First-principles data

Crystal, Symmetry, Method, Result, observed
ZrTaOs2Si2, Pmn21, DFT-PBE, magnetization M 0.00 μB/atom, -
BaSiO3, P212121, DFT-HSE06, calculated smallest valence-to-conduction band separation at the same k-point 6.50 eV, -
ZrVP, Pnma, DFT-PBE, bulk modulus 178 GPa, -
GdBeSi, I41md, DFT-r2SCAN, max. atomic moment 7.19 μ_B; magnetic polarization J 1.65 T; abs(P(EF)) 45 %; ferromagnetic stabilization energy relative to the lowest competing magnetic order 4 meV per magnetic atom, -
triclinic C2ONBr, P-1, r2SCAN+rVV10, formation energy per atom 0.06 eV/atom, -
orthorhombic HgIBr (mercury(II) bromide iodide), Cmc2_1, DFT-HSE06, calculated energy gap 3.20 eV, "HgIBr (alloy, Cmc21): band gap = 2.7 eV (approximate absorption edge from UV-vis diffuse reflectance)"
orthorhombic VOF (vanadium(III) oxyfluoride), Pna2_1, DFT-r2SCAN, max. atomic moment 1.52 μ_B; magnetic polarization J 0.73 T; ferromagnetic stabilization energy relative to the lowest competing magnetic order 28 meV per magnetic atom, -
monoclinic EuAl2H8, C2/m, "r2SCAN+U, with Eu²⁺ and U = 5 eV", r2SCAN+U energy of the lowest unoccupied 4f state 11.6 eV; r2SCAN+U energy of the highest occupied 4f state 1.2 eV, -
NbB4N4, P3m1, DFT-PBE, average volume per atom 7.3 A^3/atom, -
monoclinic NaNiTiO4, P2_1/m, DFT-r2SCAN, formation energy per atom -2.20 eV/atom, -
tetragonal Mn2Co4AlSi, P4/mmm, DFT-r2SCAN, average volume per atom 11.1 A^3/atom, -
rhombohedral GdTiN2, R-3m, DFT-r2SCAN, magnetization M 1.73 μB/atom, -